First-principles data

compound  symmetry  system  theory  computed band gap [eV]  experimental value
Ti3Nb3GeSi2  -  (10-10) film, about 12 Å thick (on the ordered crystal's own axes), with Pt for the outermost Si  HSE06  0.00  -
Pd6Zn2B  -  (111) film, about 9 Å thick (on the ordered crystal's own axes), with Ni for the outermost Pd  HSE06  0.00  -
MnCoPtAl  F-43m  (110) surface, 8.4 Å film  r2SCAN  0.00  -
MoAl5  R32  -  HISS  0.00  -
body-centered cubic Ta (001) surface  -  11.5 Å film  SCAN+rVV10  0.00  bulk Ta (Im-3m): band gap = 0 eV (a metal, no gap)
SrO2  Immm  -  GW (G₀W₀@r2SCAN)  5.11  -
BaTiF6  Fm-3m  -  HSE06  7.13  -
Na2ScO6I  R-3  (11-20) surface, 5.5 Å film  PBEsol  1.37  -
IrRh3  -  (111) film, about 11 Å thick, with Co for the outermost Ir  PBEsol  0.00  -
CaCo2B2N  I4/mmm, #139  -  r2SCAN+rVV10  0.00  -
Mg2RhAu  P4/mmm  (110) surface, 9.1 Å film  HISS+SOC  0.00  -
BaCa2P2  P-3m1  -  HSE06  2.18  -
BaIrO3  P63mc  (10-10) surface, 19.8 Å film  HSE06  0.00  bulk BaIrO3 (9R, C2/m): optical gap = 0.15 eV (single crystal, approximate, gap opening below the 180 K magnetic transition)
Pd2Cu7  P-31m, #162  -  TM  0.00  -
FePd5Cu6  Immm  (001) surface, 17.2 Å film  r2SCAN  0.00  -
In2B2As3Sb  P1, #1  -  r2SCAN  0.00  -
Ti2Te3  C2/m, #12  -  MS-B86bl  0.00  -
WMoSe2Te2  C2/m  -  HSE06+D3(BJ)  1.00  -
Na2CO3  P63/mmc, #194  -  evGW0@PBEsol  6.42  -
Ni3In (100) surface  I4/mmm, #139  3.8 Å film  PBEsol+SOC  0.00  bulk Ni3In (P63/mmc): band gap = 0 eV (a metal, no gap)
MgSnF6 (11-20) surface  R-3, #148  13.3 Å film  r2SCAN  5.67  -
Ta2CrWN2  P4mm, #99  -  PBEsol  0.00  -
LaCuP  Cmcm, #63  -  PBEsol  0.00  -
NiAu  P4/nmm  -  PBEsol  0.00  -
Ba2CaS3 (001) surface  Immm, #71  13.0 Å film  sX-LDA  2.63  -
CaAuInGa (100) surface  C2/m, #12  10.4 Å film  HSE06  0.00  -
Tl2GeF6 (11-20) surface  P-3m1, #164  8.7 Å film  HSE06  5.88  -
Cu2ZrS3 (001) surface  C2/m, #12  19.2 Å film  HSE06  1.44  -
CsScGeBr6  P312, #149  -  HSE06  3.89  -
FeAl3 (001) surface  P42/mnm, #136  15.7 Å film  HSEsol  0.50  -
Cd6S4TeSe  C2, #5  -  HSE03  0.20  -
LuSF (11-20) surface  R-3m, #166  5.8 Å film  HSE06  3.39  -